Computed values

trigonal ZrPtSSe$_3$ (P3m1), Vac$_\text{Zr}^{0}$, 24-atom supercell, elemental reference states; SCAN (remark: doubtful: it includes the strain energy of another functional's geometry); ΔE$_f$: 7.57 eV
Mn (Fm-3m), (001) surface, 3.5 Å film; MEAM (force field); E$_{surf}$: 1.45 J m-2
D03 triiron silicide, Fe$_\text{Si}^{0}$, calculated in a cell of 32 atoms; LDA; average outward breathing displacement of the defect's nearest neighbours: 0.002 angstrom; largest displacement of a host atom: 0.012 angstrom
Cu3Au-type Cu$_3$Pt; MACE-MPA-0 (machine-learned potential); Debye temperature from elastic constants: 306.4 K
Al$_2$SeS, free-standing 2D crystal; PBE+D3 (remark: doubtful); VBM depth below vacuum: 5.30 eV
Sn2Se3S, sheet; PBE; VBM depth below vacuum: 6.15 eV
hexagonal-diamond germanium, (0001) surface plane, slab thickness 13.2 Å, H-passivated; PET-MAD-S 1.6 (machine-learned potential); surface energy referenced to the bulk and molecular H$_2$: 0.346 J m-2
PtGe2 (Pnnm); PET-OMat-S (machine-learned potential); average volume per atom: 18.2 Å3/atom; vs expt.: volume = 17.39 Å³/atom (diffraction)
GaAlP2 (Pmn21), (100) surface, 7.7 Å film; PBEsol; VBM depth below vacuum: 5.72 eV
α-tungsten disilicide; PBEsol (remark: doubtful: it includes the strain energy of another functional's geometry); formation energy from the elements: -0.44 eV per atom; vs expt.: formation enthalpy = -22.2 kcal/mol (298 K)
Ni3TeO6 (R3), Ta substituting for Te, 1 in 4; PBE (remark: doubtful: the moment doesn't fit the electron count, so bands are partly filled on this k-mesh); cell spin magnetic moment: 8.555 μ_B; largest single-site spin moment (m$_{max}$): 1.585 μ_B
rhombohedral WCo$_2$Ni$_2$Si$_7$ (R3m), Ga$_\text{Si}$ (next to 1 Co, 3 Ni, 3 Si and 3 W), 4.76% Ga substitution; LDA; density of states within about 0.4 eV of the Fermi energy: 0.311 states/eV per atom
hexagonal HfVN$_2$ (P$\bar{6}$m2), (11$\bar{2}$0) surface plane, d$_{slab}$ = 4.4 Å; r2SCAN; E$_{surf}$: 2.24 J m-2
WMoGeSi3 (Amm2), (010) surface, 4.6 Å film; LDA; work function φ: 4.56 eV
monoclinic Pd$_4$Ni$_2$Sn$_2$Ge (Pm); r2SCAN (remark: doubtful: the cell and its end members may not have kept one structure); enthalpy of mixing ΔH$_{mix}$ from the Amm2 end members Pd$_4$Ni$_2$Ge$_3$ and Pd$_4$Ni$_2$Sn$_3$: 22.41 meV atom⁻¹
monoclinic Sc$_5$InN$_6$ (C2/m), (100) surface plane, d$_{slab}$ = 4.8 Å; PBE; work function φ: 3.48 eV
Ti2SSe2Te (P-3m1), P substituting for Se (site 1 of 2), 8.33% P; LDA; density of states within about 0.4 eV of the Fermi energy: 0.594 states/eV per atom
rock salt tin selenide, (110) surface plane, d$_{slab}$ = 8.4 Å; CHGNet 0.3.0 (machine-learned potential); E$_{surf}$: 0.12 J m-2
orthorhombic ZrPtSi$_2$ (Pmn2$_1$), (100) surface plane, d$_{slab}$ = 8.2 Å; PBE; mean nearest-neighbour distance: 2.545 angstrom; slab thickness d between the centres of the outermost atoms: 6.320 angstrom; minimum distance between any two atoms: 2.475 angstrom
pyrite-type PtP2 (Pa-3), (001) surface, 5.7 Å film; PBEsol; mean nearest-neighbour distance: 2.207 angstrom; slab thickness d between the centres of the outermost atoms: 3.918 angstrom; minimum distance between any two atoms: 2.150 angstrom
Ni2CuSn (Ama2), (100) surface, 6.4 Å film; PBEsol; work function φ: 4.75 eV
monoclinic CsGaSe$_3$ (P2$_1$/c), (010) surface plane, d$_{slab}$ = 12.8 Å; PBE0@PBE; VBM depth below vacuum: 5.35 eV
monoclinic In$_3$Sb$_3$SeTe$_2$S$_6$ (Cm); PBE+D3 (remark: doubtful: the gap is so narrow that the bands may be inverted); orientationally averaged effective hole mass (harmonic average): 0.500 m_e
InGaAlN3 (P3m1), (11-20) surface, 9.8 Å film; HSE06@PBE; computed E$_g$^dir: 2.069 eV